First-principles data

* rhombohedral NiPSe₃ [R-3], sheet, thickness 1 layer: r2SCAN+D3(BJ) (remark: not the ground state) cleavage energy 0.32 J/m²
* triclinic CdHg₂O₆Se [P-1], (100) facet, slab thickness = 11.9 Å: MACE-MPA-0+D3(BJ) (machine-learned potential) surface energy 0.77 J/m²
* tetragonal LaOPTi [P4/nmm], substitutional arsenic on the phosphorus site, substitution level 1/8: HSE06 density of states within about 0.4 eV of the Fermi level 0.329 states/eV per atom
* Ca3Ni2Ga4 [C2/m], (010) surface, 8.6 Å film: r2SCAN density of states within about 0.2 eV of the Fermi level 0.489 states/eV per atom
* orthorhombic S₃Sr [Aea2], (010) facet, slab thickness = 12.1 Å: r2SCAN electron affinity 3.55 eV
* cubic CdF₆Zr [Fm-3m], (001) facet, slab thickness = 16.9 Å: r2SCAN+rVV10 surface energy 0.37 J/m²
* L12 Al₃Sc [Pm-3m], neutral vacancy on the scandium sublattice, 32-atom simulation cell: r2SCAN mean outward shift of the defect site's first shell of neighbours -0.068 Å, largest shift of a host atom 0.068 Å
* VPt [P4/mmm], (110) surface, 17.0 Å film: LDA (VWN) (remark: doubtful: it includes the strain energy of another functional's geometry) surface energy 3.16 J/m²
* trigonal GaIn₂PSb₂ [P3m1], (11-20) facet, slab thickness = 8.7 Å: PBEsol ionization energy 4.73 eV
* BaTiO3 [Amm2], Ce substituting for Ba, 1 in 6: PBEsol (remark: doubtful) net spin moment of the cell 1.159 μB, largest spin moment on one atom 0.872 μB
* ScZr3Zn8 [P3m1], neutral Zr vacancy (next to 1 Sc, 12 Zn and 3 Zr), 36-atom cell: r2SCAN mean outward shift of the defect site's first shell of neighbours -0.016 Å, largest shift of a host atom 0.349 Å
* InSb2O4Br [P4/mmm], neutral In vacancy, 32-atom cell: r2SCAN mean outward shift of the defect site's first shell of neighbours 0.146 Å, largest shift of a host atom 0.146 Å
* trigonal PtSTe₃Ti [P3m1]: r2SCAN+D3(BJ) lattice constant a 3.849 Å, lattice constant c 11.63 Å
* cubic Cu₄InSc [F-43m], substitutional zinc on the copper site, substitution level 1/16: HSE06 density of states within about 0.4 eV of the Fermi level 0.258 states/eV per atom
* tetragonal Ca₄GaP [P4/mmm]: HSE12 elastic constant C33 83.16 GPa, elastic constant C44 16.12 GPa, Poisson's ratio (Hill average) 0.232
* Sc3As2Te [P63/mmc], neutral Te-on-Sc antisite (next to 3 As and 3 Te), 48-atom cell, from the pure elements: PET-OMAD-S (machine-learned potential) formation energy 4.87 eV
* tetragonal GaGe₂Sb [I-42d], neutral gallium antisite on the antimony site, 32-atom host supercell, chemical potentials taken from the elemental phases: PBEsol formation energy 0.15 eV
* tetragonal Co₄Ga₅Rh [P4/mmm], neutral vacancy on the cobalt sublattice (next to 6 Co and 8 Ga), 40-atom simulation cell: r2SCAN density of states within about 0.4 eV of the Fermi level 0.415 states/eV per atom, spin polarisation near the Fermi level 14.79 %, largest spin moment on one atom 0.794 μB
* orthorhombic BiClO₂Pb [Cmcm], (110) facet, slab thickness = 5.1 Å: HSE06 mean distance to the nearest neighbour 2.289 Å, distance between the film's outermost nuclei 3.360 Å, shortest distance between two atoms 2.152 Å
* rhombohedral TaW₆ [R-3]: HSE06 (remark: doubtful: it includes the strain energy of another functional's geometry) formation energy -0.05 eV per atom
* rhombohedral Ni₆V₇ [R-3m], substitutional hafnium on the vanadium site (6-fold site), substitution level 1/28: HSE06 density of states within about 0.4 eV of the Fermi level 0.832 states/eV per atom
* cubic PuRu [Pm-3m]: PBEsol (remark: doubtful) volume 18.2 Å³ per atom; vs observed: volume = 19.03 Å³/atom (diffraction)
* ZrPdAs [P31m], Bi substituting for As (next to 3 Pd and 6 Zr), 1 in 9: r2SCAN lattice constant a 6.783 Å, lattice constant c 4.004 Å, mean distance from the doped site to its 9 nearest neighbours 2.891 Å, change in volume per atom 2.614 %
* monoclinic Ga₄S₇Sn [Pc]: BEEF-vdW calculated widest gap near the Fermi level 2.283 eV, calculated gap between filled and empty levels 2.283 eV; vs observed: band gap = 3.1 eV (monoclinic)
* hexagonal Al₂B₆Mg [P6/mmm]: SevenNet-l3i5 (machine-learned potential) elastic constant C44 5.79 GPa, Poisson's ratio (Hill average) 0.359
* orthorhombic BRu [Immm]: PBEsol+DMFT largest lasting moment of a d shell in the paramagnet 0.081 μB, largest instantaneous moment of a d shell 1.511 μB, mass enhancement of the quasiparticles 1.137
* tetragonal Mn₈Si [I4/mmm]: PBEsol lowest optical phonon at the zone centre (negative if imaginary) 114.2 cm⁻¹
* YTlP2Se6 [P21], neutral P-on-Se antisite (site 6 of 6), 40-atom cell, from the pure elements: r2SCAN formation energy 2.10 eV
* trigonal C₄NbSiTi₂ [P3m1]: PET-OMAD-S (machine-learned potential) bulk modulus 176 GPa
* trigonal C₂Hf₃Sn₂Zr [P3m1], (11-20) facet, slab thickness = 8.3 Å: r2SCAN surface energy 2.08 J/m²
* tetragonal AuCrPt₆ [P4/mmm], substitutional zinc on the platinum site (next to 4 Au and 8 Pt), substitution level 1/24: PBEsol density of states within about 0.4 eV of the Fermi level 1.015 states/eV per atom, spin polarisation near the Fermi level 31.34 %, net spin moment of the cell 7.854 μB, largest spin moment on one atom 2.181 μB
* rhombohedral BaBi₂Li₄ [R-3m]: r2SCAN formation energy -0.82 eV per atom